Calculations on SnCdO₂ in P4mm with HSE06@PBE yield a calculated energy gap of 1.13 eV.
Experiment gives LiCl (NaCl structure, Fm-3m) a band gap of 9.4 eV. With DFT (PBE), we obtain for B2 LiCl a calculated energy gap of 4.41 eV.
Calculations on Na₂MnCoAs₂ in P4̄m2 (biaxially strained by +1.6% in the (110) plane) with r2SCAN meta-GGA yield a calculated energy gap of 0.00 eV.
With HSE06@PBE, we obtain for GaAlN₂ in Pm (biaxially strained by +1.5% in the (100) plane) a calculated energy gap of 2.88 eV.
Experimentally, LiInO2 (tetragonal, I41/amd) at ambient pressure has a band gap of 4.0 eV (powder, UV-vis diffuse reflectance). With DFT (PBEsol), we obtain for alpha-LiFeO2-type LiInO₂ (under an applied pressure of 10 GPa) a calculated energy gap of 2.23 eV.
With DFT-LDA, we obtain for Sn₄SSeTe₂ in Pm a calculated energy gap of 0.32 eV.
Calculations on ScGe₂SbSe₅ in P3m1 with rev-vdW-DF2 yield a calculated energy gap of 0.60 eV.
Calculations on WS₃ in Pm3̄m (biaxially strained by +2.4% in the (111) plane) with PBE0 yield a calculated energy gap of 0.00 eV.
With PBE+U, we obtain for Ti₃GeO₈ in P4/mmm (lattice fixed to that of Hf₃GeO₈) (remark: doubtful: the gap is so narrow that the bands may be crossed or inverted) a calculated energy gap of 0.14 eV.
Experiment gives unstrained B (phase not stated) a band gap of 1.55 eV (298 K). With r2SCAN meta-GGA, we obtain for α-B in R-3m (-2.4% biaxial strain in the (10-10) plane) a calculated energy gap of 1.43 eV.
Measurements on Zn0.8Co0.2O (alloy, wurtzite, P63mc) find a band gap of 3.17 eV (nanostructure, UV-Vis absorption). Calculations on CoZn₄O₅ in P3m1 with PBE+U yield a calculated energy gap of 0.00 eV.
Experimentally, unstrained AuSn2 (Pbca) has a band gap of 0 eV (a metal, no gap). Calculations on AuSn₂ in Fm3̄m (lattice fixed to that of AuIn₂) with DFT-LDA yield a calculated energy gap of 0.00 eV.